lanthanum lutetium yttrium oxide (LaLuY$_2$O$_6$) (P3m1, #156) by DFT-PBE → hole mass (harmonic mean over directions) 1.216 m_e
barium iron tantalate (Ba$_2$FeTaO$_6$) (P4/mmm, #123) by revPBE (remark: not the ground state) → net moment 0.43 μB per atom
In (Pm-3m) by PET-OMAD-S (machine-learned potential) → volume 27.4 Å³ per atom [experiment: In (I4/mmm): volume = 26.02 Å³/atom (diffraction)]
simple cubic tin by LDA+SOC (remark: doubtful) → density of states within about 0.2 eV of the Fermi level 0.509 states/eV per atom
C15 YIr2 (Fd-3m), -1% biaxial strain in the (001) plane by DFT-PBEsol → volume 17.4 Å³ per atom [experiment: unstrained YIr2 (Fd-3m): volume = 17.75 Å³/atom (diffraction)]
monoclinic lithium zirconate (C2/c, #15), -1.5% biaxial strain in the (001) plane by MACE-MPA-0+D3(BJ) (machine-learned potential) → volume 9.8 Å³ per atom
SnSSe, sheet, +3% biaxial strain in its plane by DFT (LDA) → lowest optical phonon at the zone centre (negative if imaginary) 137.7 cm⁻¹
ytterbium rhenium manganese antimonide (YbReMnSb$_2$) (P3m1, #156) by MS2 (remark: doubtful) → volume 22.3 Å³ per atom
L12 TiPt$_3$ by EAM (force field) → volume 15.5 Å³ per atom [experiment: volume = 14.80 Å³/atom (diffraction)]
PbSi$_2$C$_2$Sn (P3m1, #156) by DFT-PBEsol → volume 16.5 Å³ per atom
Pb2MnNbO6 (P21/m) by PBE+U → energy of formation -2.15 eV per atom
Ta$_7$NbC$_2$N$_2$ (Pm, #6), -3.6% biaxial strain in the (010) plane, other dimensions held by DFT-r2SCAN → density of states within about 0.4 eV of the Fermi level 0.337 states/eV per atom, energy relative to the unstrained cell 80.56 meV/atom, mean in-plane stress, positive in tension -28.65 GPa